{"formula": "ordered Hf0.5Ti0.5GeSi", "sg": "F222, No. 22", "case": "under biaxial strain of +0.8% in the (010) plane", "xc": "GGA-PBE", "volume [Å³/atom]": 16.4}
{"formula": "Hg2SSe", "sg": "P-4m2", "xc": "Stillinger-Weber (force field)", "volume [Å³/atom]": 26.6}
{"formula": "A15 V3Ga", "sg": "Pm-3n, No. 223", "case": "ε_[001] = +0.75%, uniaxial", "xc": "GGA-PBE", "volume [Å³/atom]": 13.7}
{"formula": "cryolite-type Na3YF6", "sg": "P21/c, No. 14", "xc": "r2SCAN meta-GGA", "volume [Å³/atom]": 13.9}
{"formula": "KLaSn2O6 (potassium lanthanum tin oxide)", "sg": "Fm-3m, No. 225", "xc": "LDA+U", "volume [Å³/atom]": 12.9}
{"formula": "CoNi3Ge2Si2", "sg": "Pm", "xc": "MACE-MPA-0 (machine-learned potential)", "volume [Å³/atom]": 12.7}
{"formula": "CaTiO3 (calcium titanium oxide)", "sg": "R3m, No. 160", "measured": "CaTiO3 (Pnma): volume 11.18 Å³/atom (298 K, diffraction)", "xc": "r2SCAN meta-GGA", "volume [Å³/atom]": 11.6}
{"formula": "Y2ScAlN4", "sg": "P2/m", "xc": "GGA-PBEsol", "volume [Å³/atom]": 12.1}
{"formula": "Be2SeS", "sg": "P-4m2", "xc": "SevenNet-0 (machine-learned potential)", "volume [Å³/atom]": 15.8}
{"formula": "ordered Ge0.5Si0.5O2", "sg": "P21/c, No. 14", "case": "ε_[001] = -1%, uniaxial", "xc": "PET-OMAD-S+D3(BJ) (machine-learned potential)", "volume [Å³/atom]": 8.5}
{"formula": "Sr2ZrSnO6 (strontium zirconium tin oxide)", "sg": "P4/m, No. 83", "xc": "MACE-MPA-0 (machine-learned potential)", "volume [Å³/atom]": 14.1}
{"formula": "cubic Rb2PtI6", "case": "under biaxial strain of +1.5% in the (001) plane", "measured": "unstrained Rb2PtI6 (Fm-3m): volume 39.20 Å³/atom (diffraction)", "xc": "r2SCAN meta-GGA", "volume [Å³/atom]": 41.4}
{"formula": "TaNbMo2S8", "sg": "Imm2", "xc": "rev-vdW-DF2", "volume [Å³/atom]": 18.5}
{"formula": "ordered CdS0.8Se0.2", "sg": "Immm, No. 71", "xc": "GGA-PBE", "volume [Å³/atom]": 21.4}
{"formula": "In2ScGaO6 (indium scandium gallium oxide)", "sg": "R3, No. 146", "case": "ε_[11-20] = -2.4%, uniaxial", "xc": "GGA-PBE", "volume [Å³/atom]": 12.0}
{"formula": "HfSSe", "sg": "C2/m", "case": "at 3 GPa", "xc": "PBE+D3(BJ)", "volume [Å³/atom]": 21.5}
{"formula": "reidite (ZrSiO4)", "sg": "I41/a, No. 88", "measured": "volume 9.81 Å³/atom (diffraction)", "xc": "PET-OMAD-S (machine-learned potential)", "volume [Å³/atom]": 9.8}
{"formula": "GaInNSb", "sg": "R3m, No. 160", "xc": "DFT-LDA", "volume [Å³/atom]": 19.3}
{"formula": "ordered Ga0.5Al0.5", "sg": "R-3m, No. 166", "case": "under biaxial strain of -1.5% in the (10-10) plane", "xc": "GGA-PBE", "volume [Å³/atom]": 17.4}
{"formula": "ZrSnSe4 (zirconium tin selenide)", "sg": "P-4m2, No. 115", "case": "at 1 gigapascals", "xc": "PET-OMAD-S (machine-learned potential)", "volume [Å³/atom]": 24.1}
{"formula": "PdCdSi (palladium cadmium silicide)", "sg": "Fmmm, No. 69", "xc": "GGA-PBEsol", "volume [Å³/atom]": 16.7}
{"formula": "ScPb2NbO6 (scandium lead niobium oxide)", "sg": "P4/mmm, No. 123", "xc": "SevenNet-l3i5 (machine-learned potential)", "volume [Å³/atom]": 13.9}
{"formula": "Pb2SnHgTe4 (lead tin mercury telluride)", "sg": "P4/mmm, No. 123", "case": "under biaxial strain of +3% in the (110) plane", "xc": "PET-MAD-S 1.6 (machine-learned potential)", "volume [Å³/atom]": 34.7}
{"formula": "BiNb2PS4", "sg": "P-3m1, No. 164", "xc": "PET-OMAD-S (machine-learned potential)", "volume [Å³/atom]": 19.5}
{"formula": "ordered Zr0.5Ti0.5N", "sg": "P4/mmm, No. 123", "case": "under biaxial strain of -1.6% in the (001) plane", "xc": "LAK", "volume [Å³/atom]": 10.9}
{"formula": "SnCd3Hf4O12 (tin cadmium hafnium oxide)", "sg": "Im-3, No. 204", "xc": "MACE-MPA-0 (machine-learned potential)", "volume [Å³/atom]": 13.1}
{"formula": "NaTl2Bi", "sg": "Fm-3m", "xc": "PW91", "volume [Å³/atom]": 31.1}
{"formula": "Sn3SiO8", "sg": "P2/m", "case": "at 10 GPa", "xc": "GGA-PBEsol", "volume [Å³/atom]": 10.6}
{"formula": "GeSiC2", "sg": "R3m", "xc": "GGA-PBEsol", "volume [Å³/atom]": 11.2}
{"formula": "Si2As3PO14", "sg": "P1, No. 1", "case": "under biaxial strain of +1% in the (001) plane", "xc": "GGA-PBEsol", "volume [Å³/atom]": 10.6}
{"formula": "La-Pd-Ru-Sn compound LaPdRuSn2", "sg": "I-4m2, No. 119", "xc": "GGA-PBE", "volume [Å³/atom]": 22.8}
{"formula": "zeta′-Au5Sn", "measured": "volume 17.88 Å³/atom (diffraction)", "xc": "GGA-PBEsol", "volume [Å³/atom]": 17.9}